Calculated properties

hexagonal GeSb4Te7 in P-3m1, +4.5% shear strain between [11-20] and [1-100] / B1WC (remark: doubtful) / calculated E_g 0.59 eV; vs experimental value: GeSb4Te7 (amorphous): optical gap = 0.5 eV (film, optical transmission)
TiCoNiAl in P4/nmm, no. 129 / PET-OMat-S (machine-learned potential) / total-energy difference E − E(ordered F-43m) 77.05 meV per atom
Se2Br in C2/m, no. 12 / rev-vdW-DF2 / bulk modulus 21 GPa
MoNi5 in P-62m, no. 189 / LAK (remark: doubtful: it includes the strain energy of another functional's geometry) / E_form 0.14 eV atom⁻¹
YRuAu in Imma, no. 74 / optB88-vdW / average DOS within approximately ±0.2 eV of the Fermi level 0.822 states/eV per atom
Nb4Co3Ni in Amm2, no. 38 / DFT-r2SCAN / atomic volume 14.1 A^3/atom
GeSb2Te4, sheet, +2% uniaxial strain along a shortest lattice vector, other dimensions held / DFT-PBEsol (remark: doubtful: the gap is so narrow that the bands may be inverted) / m_e* 0.10 m_e
Mg4RuCu3 in P4/mmm, no. 123 / DFT-HSE06 / E_form -0.08 eV atom⁻¹
C4Cl4S3 in P-1, no. 2 / r2SCAN+D3(BJ) (remark: doubtful) / directionally averaged hole effective mass (harmonic mean) 3.825 m_e
V3MnGa2C2 in P-3m1, no. 164, P-3m1 order with 17% unlike pairs / optB88-vdW / average DOS within approximately ±0.4 eV of the Fermi level 0.619 states/eV per atom / spin polarization ratio near the Fermi energy 4.36 % / maximum local spin moment 2.320 Bohr magnetons
hcp Ta in P6_3/mmc, no. 194 / DFT-HSE06 (remark: doubtful: it includes the strain energy of another functional's geometry) / relative energy E_rel (reference: Pm-3n structure) 328.3 meV per atom
CuGeBi2 in I-42d, no. 122 / OFR2 (remark: doubtful: it includes the strain energy of another functional's geometry) / E_form 0.27 eV atom⁻¹
U2SbN2 in P-3m1, no. 164 / DFT-r2SCAN / lowest zone-centre optic mode frequency (negative when imaginary) 101.1 cm⁻¹
ZrMnGaC in P-6m2, no. 187, on the lattice of TiMnGaC / PBEsol+DMFT / highest long-lived on-site d-electron moment in the paramagnetic (PM) phase 0.667 Bohr magnetons / largest instantaneous d-shell magnetic moment 1.988 Bohr magnetons / quasiparticle mass renormalisation 1.568
Mg2SnGeP4 in I-4 / TASK / m_e* 0.51 m_e
BePbN2 in I-42d, no. 122, on the lattice of BeGeN2 / DFT-HSE06 / average nearest-neighbor distance 1.730 Å / Pb-site bond length averaged over the 4 nearest neighbours 2.045 Å
Pb7S2SeTe4 in R3m, no. 160 / SevenNet-l3i5 (machine-learned potential) / atomic volume 32.1 A^3/atom
Co3CuIn4 in P3m1 / DFT (LDA) (remark: doubtful: it includes the strain energy of another functional's geometry) / E_form 0.44 eV atom⁻¹
PuGe in Pnma, no. 62 / HSE12 / average DOS within approximately ±0.2 eV of the Fermi level 0.262 states/eV per atom / spin polarization ratio near the Fermi energy 6.41 % / maximum local spin moment 5.019 Bohr magnetons
CsS3 in P-1, no. 2 / DFT-r2SCAN / atomic volume 31.8 A^3/atom; vs experimental value: volume = 30.64 Å³/atom (diffraction)
MgZn3Se2Te2 in Cmm2, no. 35 / DFT (LDA) / calculated E_g^dir 0.905 eV
FeGa3 in P4_2/mnm, no. 136, +6.75% shear strain between [100] and [001] / DFT-r2SCAN / calculated E_g^dir 0.873 eV
PdAuAgIn in F-43m, no. 216 / DFT-PBEsol / atomic volume 17.0 A^3/atom
Co3PdPt2 in Amm2, no. 38, spins alternating (110) planes / DFT-PBEsol / magnetization M 0.00 μ_B/atom
galena (PbS) in Fm-3m / DFT-r2SCAN / atomic volume 26.6 A^3/atom; vs experimental value: volume = 26.06 Å³/atom (250 K, diffraction)
AlInSe2 in R3m / PET-OMAD-S (machine-learned potential) / E_form -0.61 eV atom⁻¹
MgPb5Se6 in R32, no. 155 / DFT-HSE06 / calculated E_g^dir 1.749 eV
Co2V2O7 in C2/c / DFT-PBEsol / E_form -1.78 eV atom⁻¹
Rb2Pb3Te5 in C2/m, no. 12 / PET-MAD-S 1.6 (machine-learned potential) / G_VRH 9.04 GPa / Young's modulus E in the Hill approximation 23.47 GPa / Hill-averaged Poisson ratio 0.298 / polycrystalline longitudinal sound velocity 2.315 km s⁻¹ / polycrystalline transverse sound velocity 1.242 km s⁻¹ / elastic Debye temperature θ_D 120.2 K
Ti3Pt4 in I4/mmm, no. 139 / DFT-PBEsol / lowest zone-centre optic mode frequency (negative when imaginary) 64.84 cm⁻¹
Ca2CoAlO6 in C2/m, no. 12, on the lattice of Ca2IrAlO6 / DFT-PBEsol / average DOS within approximately ±0.2 eV of the Fermi level 0.491 states/eV per atom / spin polarization ratio near the Fermi energy -97.08 % / maximum local spin moment 1.126 Bohr magnetons
Pb7STe6 in C2/m, no. 12, +0.5% biaxial strain in the (001) plane / SevenNet-0 (machine-learned potential) / strain energy 0.360 meV per atom / average in-plane stress (tensile positive) 0.336 GPa